Calculated properties

ilmenite CdSnO₃
functional: GGA-PBEsol
mean atomic volume: 13 Å³/atom

Ba₂WTeO₈ in I4̄
functional: GGA-PBEsol
mean atomic volume: 17 Å³/atom

Li₄ClF₃ in Pm3̄m
functional: r²SCAN
mean atomic volume: 11 Å³/atom

FePd₂Pt in Fmmm
functional: EAM (force field)
mean atomic volume: 14 Å³/atom

3C-SiC
functional: PET-OMat-S (machine-learned potential)
mean atomic volume: 10 Å³/atom
experiment: volume = 10.35 Å³/atom (diffraction)

ScAgSn in P6̄2m
functional: GGA-PBE
mean atomic volume: 22 Å³/atom
experiment: volume = 20.94 Å³/atom (293 K, diffraction)

Ca₂NCl in R3̄m
functional: GGA-PBEsol
mean atomic volume: 18 Å³/atom

Na2S in Pnma
functional: PET-OMat-S (machine-learned potential)
mean atomic volume: 22 Å³/atom
experiment: Na2S (Fm-3m): volume = 23.39 Å³/atom (diffraction)

cinnabar HgTe in P3₁21
functional: PET-OMAD-S (machine-learned potential)
mean atomic volume: 30 Å³/atom
experiment: HgTe (F-43m): volume = 33.70 Å³/atom (diffraction)

fluorite CdF2 in Fm-3m
functional: r²SCAN
mean atomic volume: 13 Å³/atom
experiment: volume = 13.03 Å³/atom (diffraction)

B1 ZnO
functional: r²SCAN
mean atomic volume: 10 Å³/atom
experiment: ZnO (P63mc): volume = 11.80 Å³/atom (diffraction)

hexagonal Na₃Sb
functional: r²SCAN
mean atomic volume: 29 Å³/atom
experiment: volume = 29.48 Å³/atom (diffraction)

FeCoPt in Imm2
functional: SevenNet-0 (machine-learned potential)
mean atomic volume: 13 Å³/atom

ZnSe in P4/nmm
functional: MACE-MPA-0+D3(BJ) (machine-learned potential)
mean atomic volume: 23 Å³/atom
experiment: ZnSe (F-43m): volume = 22.76 Å³/atom (diffraction)

KMnP in P4/nmm
functional: MACE-MPA-0 (machine-learned potential)
remark: not the ground state
mean atomic volume: 26 Å³/atom
experiment: volume = 23.36 Å³/atom (diffraction)

W4As4I3Br in Pm
functional: r2SCAN+D3(BJ)
mean atomic volume: 23 Å³/atom

Zn₄SSeTe₂ in Cm
functional: Stillinger-Weber (force field)
mean atomic volume: 25 Å³/atom

Sn2CGe in P3m1
functional: PET-MAD-S 1.6 (machine-learned potential)
mean atomic volume: 22 Å³/atom

InGaS₃ in C2/m
functional: GGA-PBEsol
mean atomic volume: 22 Å³/atom

WSiC₂ in P6₃mc
functional: GGA-PBEsol
mean atomic volume: 12 Å³/atom

Sn3SSe5 in Cm
functional: MACE-MPA-0+D3(BJ) (machine-learned potential)
mean atomic volume: 25 Å³/atom

3R-WS₂
functional: PBE+D3(BJ)
mean atomic volume: 17 Å³/atom
experiment: volume = 17.74 Å³/atom (diffraction)

BaCuO3 in P63/mmc
functional: GGA-PBEsol
mean atomic volume: 13 Å³/atom

AgCuPdSn in Pmn21
functional: PET-MAD-S 1.6 (machine-learned potential)
mean atomic volume: 16 Å³/atom

Sr3Li in Fm-3m
functional: GGA-PBEsol
mean atomic volume: 46 Å³/atom

Ga₃AlP₃As in R3m
functional: PET-OMAD-S (machine-learned potential)
mean atomic volume: 21 Å³/atom

monoclinic ZrO₂
functional: CHGNet 0.3.0 (machine-learned potential)
mean atomic volume: 12 Å³/atom
experiment: volume = 11.88 Å³/atom (diffraction)

GaAlN₂ in Pmn2₁
functional: PET-OMAD-S (machine-learned potential)
mean atomic volume: 11 Å³/atom

NdMn6Ge6 in P6/mmm
functional: MACE-MPA-0 (machine-learned potential)
mean atomic volume: 15 Å³/atom

MgZn3Si4O12 in C2
functional: GGA-PBEsol
mean atomic volume: 11 Å³/atom

Ti2SnGeO8 in Immm
functional: GGA-PBE
mean atomic volume: 11 Å³/atom

fcc Pd
functional: r²SCAN
mean atomic volume: 15 Å³/atom
experiment: volume = 14.75 Å³/atom (diffraction)